Within DFT (PBEsol), YOs2Ge2 (I4/mmm) is found to have a formation energy from the elements of -0.41 eV/atom.

Within hybrid DFT (HSE06), YPtP (P-6m2) is found to have a formation energy from the elements of -1.58 eV/atom.

Within optPBE-vdW, La3Se4 (R-3m) is found to have a formation energy from the elements of -1.97 eV/atom. Measurements on La3Se4 (I-43d) find a formation enthalpy of -1340 kJ/mol (298 K).

Zr3Pd (Pm-3n) was studied in hybrid DFT (HSE06), where its formation energy from the elements equals -0.32 eV/atom.

ordered Na0.5K2.5P (P3m1) was studied in DFT (PBEsol), where its formation energy from the elements equals -0.23 eV/atom.

Within DFT (LDA), Ni7Co (R-3m) (remark: doubtful: it includes the strain energy of another functional's geometry) is found to have a formation energy from the elements of 0.13 eV/atom.

Within PBEsol+D3, LiClF (I4/mmm) is found to have a formation energy from the elements of -1.97 eV/atom.

Mg2SbAs3 (Cmc21) was studied in hybrid DFT (HSE06), where its formation energy from the elements equals -0.33 eV/atom.

VSn2S4Se2 (Cm) (spins ferromagnetic) was studied in rVV10, where its formation energy from the elements equals -0.51 eV/atom.

Within DFT (r2SCAN), ZrIr2Si3 (I4/mmm) is found to have a formation energy from the elements of -0.85 eV/atom.

LiYbCu2P2 (P-3m1) was studied in DFT (r2SCAN), where its formation energy from the elements equals -0.83 eV/atom.

Ti4SnSe10 (P-3m1) was studied in PET-OMAD-S (machine-learned potential) (remark: doubtful: it includes the strain energy of another functional's geometry), where its formation energy from the elements equals -0.95 eV/atom.

pyrochlore La2Zr2O7 was studied in hybrid DFT (HSE06), where its formation energy from the elements equals -3.72 eV/atom. Experiment gives it a formation enthalpy of -4102 kJ/mol, or -3.865 eV/atom (powder, 298 K, high-temperature oxide melt drop solution calorimetry).

Within RPA@r2SCAN, AsRhF6 (R-3) is found to have a formation energy from the elements of -1.71 eV/atom.

V6WFe (Amm2) was studied in PET-OMat-S (machine-learned potential), where its formation energy from the elements equals -0.08 eV/atom.

Within PET-OMat-S (machine-learned potential), FeRhPt4 (Amm2) is found to have a formation energy from the elements of -0.08 eV/atom.